Simulation summary

At the SCAN level, HfTe (P-6m2) shows a DOS within ~0.2 eV of EF of 0.113 states/eV per atom.
At the DFT (PBEsol) level, RbLi2BiCl6 (R-3) shows an elastic constant C33 of 23.24 GPa, an elastic constant C44 of 5.24 GPa, a Voigt-Reuss-Hill Poisson ratio ν_VRH of 0.286, an aggregate compressional wave velocity VP of 2.924 km s⁻¹, a transverse elastic wave velocity in the polycrystal of 1.600 km s⁻¹ and an elastic-constant Debye temperature TD of 172.5 K.
At the r²SCAN+D3(BJ)-ATM level, CuPdHf (I4mm, No. 107) (-1.5% (110) biaxial strain) shows a computed band-gap energy of 0.00 eV.
Experimentally, unstrained C14H24N2NiO15P4 (C2/c) has a volume of 9.56 Å³/atom (293 K, diffraction). According to r²SCAN+rVV10, C14H24N2NiO15P4 (C2/c) (+2% biaxial strain in the (001) plane) has a volume of 9.3 A^3/atom.
At the PET-OMAD-S+D3(BJ) (machine-learned potential) level, HfS2Br2 (C2/m, No. 12) shows a bulk elastic modulus of 28 GPa.
At the MACE-MPA-0 (machine-learned potential) level, LaGd5IrSe2 (Amm2) shows a volume of 26.4 A^3/atom.
According to DFT (r2SCAN), Ta2NbMo3 (R-3m) has a bulk elastic modulus of 231 GPa.
According to MACE-MPA-0 (machine-learned potential), BiLuBa2O6 (C2/m, No. 12) has a ΔE (vs. R-3 phase) of 0.03 meV/atom.
At the PBEsol+DMFT level, cubic Heusler GaMn3 (P = 1.5 GPa) shows a largest screened d-shell local moment in the paramagnetic phase of 2.220 Bohr magnetons and a maximum equal-time d-shell moment of 2.766 Bohr magnetons.
At the TASK level, AgHfF6 (R-3, No. 148) (remark: doubtful: a missing or small moment may come from starting with too little spin, or none) shows a DOS within ~0.2 eV of EF of 0.994 states/eV per atom.
According to HSEsol, Ga2Sc4N3P3 (P3m1) has a CBM effective mass of 0.33 m_e.
According to hybrid DFT (HSE06), Cd3BeTeSe3 (R3m, No. 160) has a ΔEf of -0.68 eV/atom.
At the hybrid DFT (HSE06) level, NaCaSbCl6 (P312) shows a CBM effective mass of 1.13 m_e.
According to r²SCAN+rVV10, Ge3C2 (I-4m2, No. 119) (P = 2 GPa) has a volume of 14.1 A^3/atom.
According to vdW-DF-C09, C10H22MnN4O16P4 (P-1, No. 2) (P = 7.5 GPa) (remark: doubtful) has a harmonic mean of the directional hole effective masses of 8.117 m_e.
At the DFT (r2SCAN) level, cubic Laves phase Fe2Hf shows an elastic constant C44 of 110.1 GPa, a maximum spin magnetic moment on a single atom of 2.464 Bohr magnetons, a Voigt-Reuss-Hill Poisson ratio ν_VRH of 0.239, an aggregate compressional wave velocity VP of 5.062 km s⁻¹, a transverse elastic wave velocity in the polycrystal of 2.963 km s⁻¹ and an elastic-constant Debye temperature TD of 401.2 K.
At the DFT (PBEsol) level, Au5Ca (P6/mmm, No. 191) shows a volume of 20.1 A^3/atom.
At the PET-OMat-S (machine-learned potential) level, Nb6Ti7 (R-3m) shows an elastic constant C44 of 35.27 GPa, a Voigt-Reuss-Hill Poisson ratio ν_VRH of 0.368, an aggregate compressional wave velocity VP of 5.241 km s⁻¹, a transverse elastic wave velocity in the polycrystal of 2.392 km s⁻¹ and an elastic-constant Debye temperature TD of 307.9 K.
At the DFT (PBEsol) level, BaYFe2O5 (P4/mmm) (remark: not the ground state) shows a ΔEf of -2.28 eV/atom.
At the hybrid DFT (HSE06) level, Zr3Mg5 (I4/mmm, No. 139) (-3% (001) biaxial strain) shows a volume of 21.3 A^3/atom.
At the SevenNet-l3i5 (machine-learned potential) level, Sn2Cd2MgTe5 (R-3m, No. 166) shows a volume of 30.1 A^3/atom.
At the optPBE-vdW level, Ru2CoSi (F-43m) (remark: doubtful: the cell is unstable against strain in DFT) shows an elastic constant C11 of 169.1 GPa, an elastic constant C12 of 241.2 GPa and an elastic constant C44 of 50.49 GPa.
According to DFT (PBEsol), Bi2SnBa2 (Ibam, No. 72) has a DOS within ~0.2 eV of EF of 0.471 states/eV per atom.
According to rVV10, C2H6N4Se2 (P21/c, No. 14) (P = 3 GPa) (remark: doubtful: two programs disagree under rVV10) has a harmonic mean of the directional hole effective masses of 1.252 m_e.